| compound | space group | system | functional | result | experiment |
|---|---|---|---|---|---|
| AlAs₃N₃P | P3m1, #156 | - | DFT-HSE06 | density of states within about 0.2 eV of the Fermi level 0.188 states/eV per atom | - |
| CsLiCdO2 | P3m1 | - | MACE-MPA-0 (machine-learned potential) | lowest optical phonon at the zone centre (negative if imaginary) 55.87 cm⁻¹ | - |
| BeCs₄Sb₂ | R-3m, #166 | - | MACE-MPA-0 (machine-learned potential) | volume 49.5 Å³ per atom | - |
| CdHg₄Se₂Te₃ | Imm2, #44 | (010) plane strained biaxially by +1% | DFT-r2SCAN | lattice constant a 4.599 Å; lattice constant b 4.512 Å; lattice constant c 32.06 Å; density 7.264 g/cm³; mean distance to the nearest neighbour 2.773 Å; shortest distance from Hg to its first shell of neighbours 2.710 Å | - |
| Al₄GaInN₃P₃ | Cm, #8 | -1.5% uniaxial strain parallel to [100] | DFT-r2SCAN | lattice constant a 18.26 Å; lattice constant b 3.571 Å; lattice constant c 5.773 Å; density 3.769 g/cm³; mean distance to the nearest neighbour 2.044 Å; shortest distance from In to its first shell of neighbours 2.190 Å | - |
| CaHgI2 | R-3m | +4.5% biaxial strain in the (11-20) plane | rev-vdW-DF2 | volume 45.6 Å³ per atom | - |
| AlNbRu₂ | Fm-3m, #225 | -0.8% uniaxial strain parallel to [001] | DFT-PBEsol | theoretical band gap 0.00 eV | - |
| SrPb5Te6 | C2/m | - | DFT-r2SCAN | volume 35.5 Å³ per atom | - |
| AsTi₂ | I4/mmm, #139 | - | DFT-r2SCAN | density of states within about 0.2 eV of the Fermi level 0.642 states/eV per atom | - |
| Fe₆InPb₅ | Imm2, #44 | - | SOGGA11 | volume 20.2 Å³ per atom | - |
| InSbSn | P3m1, #156 | -1.5% uniaxial strain parallel to [0001] | OFR2 | volume 28.3 Å³ per atom | - |
| 1T-Se₂Ta | - | -2% uniaxial strain parallel to [1-100] | r2SCAN+D3(BJ) | volume 21.7 Å³ per atom | unstrained Se2Ta (P63/mmc): volume = 21.75 Å³/atom (diffraction) |